Computed values

We ran MACE-MPA-0 (machine-learned potential) on Cd$_6$S$_2$Se$_3$Te in No. 8 ((001)-plane biaxial strain: +1.6%) and found that its volume is 30.3 Å³ per atom.
We ran MACE-MPA-0 (machine-learned potential) on SrCdO₂ in P4/mmm and found that its volume is 15.6 Å³ per atom.
When Bi$_3$RuFe$_2$O$_9$ in No. 164 is calculated with r2SCAN, the a is 5.579 Å, the lattice parameter c is 6.935 Å, the ρ$_{calc}$ is 8.738 g cm⁻³ and the average nearest-neighbor distance is 2.056 Å.
We ran HSE06+D3 on CBr$_3$F$_3$Si in No. 12 and found that its volume is 25.2 Å³ per atom.
We ran LDA on V$_2$Sn$_2$S$_3$Se$_5$ in No. 156 (AFM stacking of FM (10$\bar{1}$0) layers) (remark: doubtful: it includes the strain energy of another functional's geometry) and found that its energy relative to the solution obtained from ferromagnetic initial spins is 69.33 meV per V atom.
We ran HSE06+D3 on HfS$_3$ in No. 11 (under uniaxial strain of +3% in the [100] direction) and found that its conduction-band effective mass is 0.58 m_0.
Experimentally, SnSe (Pnma) has a formation enthalpy of -83.27 kJ/mol, or -0.4315 eV/atom (298 K, Knudsen effusion mass spectrometry). We ran MS2 on SnSe in No. 221 and found that its enthalpy of formation is -0.17 eV atom⁻¹.
When IrHgS$_4$ in No. 10 is calculated with PET-MAD-S 1.6 (machine-learned potential), the bulk modulus B$_0$ is 57 GPa.